Simulation summary

MoCoRh₅Al (space group No. 47) by HSEsol → calculated VBM–CBM gap 0.00 eV
Hg2CuTi-type Ti₂CoSi, constrained to the Ti₂CoGa lattice by DFT (r2SCAN) → magnetization M 0.75 μB/atom
SbGa₃N₂As₂ (space group No. 156) by PET-MAD-S 1.6 (machine-learned potential) (remark: doubtful: this method may have relaxed the cell to another structure than the given one) → C44 13.02 GPa
TiFe₂Co₂Au (space group No. 44), ε_biax = -1% in the (001) plane by CHGNet 0.3.0 (machine-learned potential) → E_strained − E_unstrained 0.627 meV per atom, average in-plane normal stress (+ tensile, − compressive) -0.852 GPa
Zn2CdAl3Bi3Te3 (space group Cm) by PET-MAD-S 1.6+D3(BJ) (machine-learned potential) → transverse acoustic velocity v_T in polycrystalline form 1.888 km s⁻¹, Debye temperature from elastic constants 199.6 K
ZrPtCuAl (space group F-43m) by DFT-PBEsol → cell volume per atom 15.7 Å³ per atom
WPtCu (space group No. 129) by hybrid DFT (HSE06) → cell volume per atom 14.2 Å³ per atom
Mo₂BGe (space group No. 194) by PET-OMat-S (machine-learned potential) → bulk modulus 201 GPa
chalcopyrite CuGaSe2 (space group I-42d) by hybrid DFT (HSE06) → calculated VBM–CBM gap 1.36 eV [lab value: band gap = 1.69 eV (295 K, E0(A) transition)]
Ti₃TaAl₄ (space group No. 12) by r2SCAN+SOC → cell volume per atom 16.1 Å³ per atom
Ru₄RhAl (space group No. 187) by DFT (r2SCAN) → cell volume per atom 13.6 Å³ per atom
NbAs2 (space group C2/m), +0.5% biaxial strain in the (001) plane by PET-OMat-S+D3(BJ) (machine-learned potential) (remark: without LO-TO splitting) → highest-frequency Γ mode without LO–TO splitting 278 cm^-1 [lab value: unstrained NbAs2 (monoclinic, C2/m): highest zone-centre phonon = 300 cm⁻¹ (single crystal, 10 K, polarized Raman scattering)]